In2AlSc2Y3N8 (P2/m, No. 10); DFT (LDA); calculated band-gap energy 1.06 eV
SrVSbO6 (Cm); DSH; calculated band-gap energy 4.62 eV
SnRuCa, thin (100)-oriented layer, thickness t ≈ 9 Å (ordered-cell indices), Cd substitution at the outermost Ca sites; hybrid DFT (HSE06); calculated band-gap energy 0.00 eV
CuScSe2(110) surface (C2/m, No. 12), film thickness 11.1 Å; HSE12s; calculated band-gap energy 2.11 eV
CaSc2O4 (calcium scandium oxide) (Cmcm, No. 63); GW (G0W0@r²SCAN); calculated band-gap energy 5.00 eV
Pt2B, (010) film, about 8 Å thick; DFT (PBEsol); calculated band-gap energy 0.00 eV
Al8Cu2Co(001) surface (C2/m, No. 12), film thickness 5.0 Å; HSEsol; calculated band-gap energy 0.00 eV
W2SrS6 (C2/m, No. 12); hybrid DFT (HSE06); calculated band-gap energy 1.31 eV
Al4Co3FeMn4 (I4mm, No. 107); PBEsol+DMFT; calculated band-gap energy 0.00 eV
CaAu2Al (R-3m), (11-20) surface, 8.9 Å film; rev-vdW-DF2; calculated band-gap energy 0.00 eV
Ga2PdRu (P4/mmm, No. 123); HSEsol; calculated band-gap energy 0.00 eV
GaRh5Y6 (Immm, No. 71); HISS; calculated band-gap energy 0.00 eV
Al2In3P4As (C2, No. 5); hybrid DFT (HSE06); calculated band-gap energy 2.17 eV
Ag3Pt2Sc3 (P-62m, No. 189); r²SCAN-L; calculated band-gap energy 0.00 eV
NbFr2SeBr5 (I4mm, No. 107); r²SCAN+SOC; calculated band-gap energy 1.58 eV
Al3AgTi2(11-20) surface (P3m1, No. 156), film thickness 8.7 Å; DFT (r2SCAN); calculated band-gap energy 0.00 eV
CaFePN (P4/nmm), (100) surface, 7.3 Å film; vdW-DF-cx; calculated band-gap energy 0.00 eV
Ca2GeS4(010) surface (Fddd, No. 70), film thickness 12.1 Å; HISS+SOC; calculated band-gap energy 3.78 eV
SnWS2Se2 (Cm, No. 8); hybrid DFT (HSE06); calculated band-gap energy 0.00 eV
Cu5Ta(110) surface (P4/mmm, No. 123), film thickness 5.7 Å; hybrid DFT (HSE06); calculated band-gap energy 0.00 eV
Nb4Cr3 (P6/mmm); hybrid DFT (HSE06); calculated band-gap energy 0.00 eV
AgSc6Te2(10-10) surface (P-62m, No. 189), film thickness 20.2 Å; hybrid DFT (HSE06); calculated band-gap energy 0.00 eV
GeO2 (Cc), (010) surface, 4.5 Å film; hybrid DFT (HSE06); calculated band-gap energy 5.48 eV [experimental value: bulk GeO2 (rutile, P42/mnm): optical gap 5.35 eV (direct-allowed transition)]
AlGa4BAs4Sb2 (Cm, No. 8); DFT (PBEsol); calculated band-gap energy 0.38 eV
ScInSe2 (R3m), (11-20) surface, 9.6 Å film; DFT (PBEsol); calculated band-gap energy 0.78 eV
Al5Ni3Ru2(100) surface (Cmmm, No. 65), film thickness 8.1 Å; DFT (r2SCAN); calculated band-gap energy 0.00 eV
SrNbNO2 (I4cm), (100) surface, 8.3 Å film; vdW-DF2; calculated band-gap energy 1.83 eV [experimental value: bulk SrNbNO2 (alloy, I4/mcm): band gap 1.9 eV (optical absorption edge)]
CuSrAs(11-20) surface (P-6m2, No. 187), film thickness 4.2 Å; hybrid DFT (HSE06); calculated band-gap energy 0.91 eV
Tl2Se5, thin (010)-oriented layer, approximately 12 Å thick; SOGGA (remark: doubtful: the gap is so narrow that the bands may be crossed or inverted); calculated band-gap energy 0.13 eV
RhIr8, thin (100)-oriented layer, approx. thickness: 8 Å, orientation: {110} (parent cubic basis); vdW-DF-cx; calculated band-gap energy 0.00 eV
ZnHgSeTe(11-20) surface (P3m1, No. 156), film thickness 10.7 Å; MS1; calculated band-gap energy 0.89 eV
NbTiO4(100) surface (Pmma, No. 51), film thickness 3.9 Å; hybrid DFT (HSE06) (remark: doubtful); calculated band-gap energy 0.42 eV